[TM] TaTi19Rh12 in I4/mmm: DOS within ~0.4 eV of EF = 0.850 states/eV per atom
[optB88-vdW] ZrSnS₃Se in Cm, No. 8, neutral S vacancy defect (VS) (site 3 of 3), cell size N_atoms = 36: calculated ε(lowest unoccupied) − ε(highest occupied) = 0.000 eV
[LDA] orthorhombic perovskite potassium metaniobate, Sr incorporated on the K sublattice (SrK), 1 out of 6 (remark: doubtful: it includes the strain energy of another functional's geometry): substitution energy E_sub = -3.01 eV
[SevenNet-l3i5 (machine-learned potential)] Hf₂NbC₃ in P-3m1, No. 164, (10-10) facet, film thickness 5.6 Å: surface energy per unit area = 3.47 J m-2
[HSE06] Zr3GeO8 in I-42m, neutral Li interstitial, 24-atom cell: calculated largest eigenvalue gap in the neighborhood of the Fermi level = 4.982 eV, calculated ε(lowest unoccupied) − ε(highest occupied) = 0.345 eV, net spin magnetic moment per cell = 1 Bohr magnetons, largest on-site spin moment = 0.272 Bohr magnetons
[HISS] digallium trisulfide (Ga₂S₃) in Cmc2₁, No. 36, 2D form, layer number N = 1: calculated smallest valence-to-conduction band gap at the same k-point = 3.451 eV, orientationally averaged effective hole mass (harmonic average) = 0.568 mₑ; vs experiment: bulk Ga2S3 (monoclinic, Cc): band gap = 3.05 eV (single crystal, 300 K, thermoreflectance)
[PBEsol+D3(BJ)] Sn4GeS5Se5 in Cm, sheet, 1 layer: calculated smallest valence-to-conduction band gap at the same k-point = 0.726 eV
[r²SCAN+rVV10] TiMo3Se8 in Pmm2, As substituting for Se (site 3 of 4), 1 in 16: substitution energy E_sub = 1.53 eV
[r²SCAN] La₃Y₅Bi₄As₂Te₂ in Cm, No. 8: mean interatomic distance between lanthanum and its 6 nearest neighbouring atoms = 3.169 Å, mean interatomic distance between yttrium and its 6 nearest neighbouring atoms = 3.137 Å
[SevenNet-l3i5 (machine-learned potential)] La₆ZrO₁₂ in R-3, No. 148, neutral Zr on the La site (ZrLa), 38-atom host supercell, chemical potentials taken from the elemental phases: defect formation energy = -1.78 eV
[HSE06] SrHgO2, (11-20) film, about 12 Å thick, with Mg for the outermost Hg: calculated electronic band gap = 3.49 eV
[PBEsol] Hf₅CuSb₃ in P6₃/mcm, No. 193, neutral Hf vacancy defect (VHf) (7-fold site), cell size N_atoms = 36: DOS within ~0.4 eV of EF = 0.576 states/eV per atom
[PBEsol] Zr₂PtNi₃Si₄ in P-4m2, No. 115, neutral Zr on the Si site (ZrSi) (site 2 of 3), 40-atom host supercell, chemical potentials taken from the elemental phases: defect formation energy = 2.31 eV
[PBEsol] Fe₃WB₄ in Pc, No. 7: calculated electronic band gap = 0.00 eV
[LDA] Ni₈SnAs₂ in P-1, No. 2 (remark: doubtful: it includes the strain energy of another functional's geometry): formation enthalpy = -0.25 eV/atom
[rVV10] AlSBr in C2/m, No. 12, Ge incorporated on the Al sublattice (GeAl), 1 out of 12: substitution energy E_sub = 2.85 eV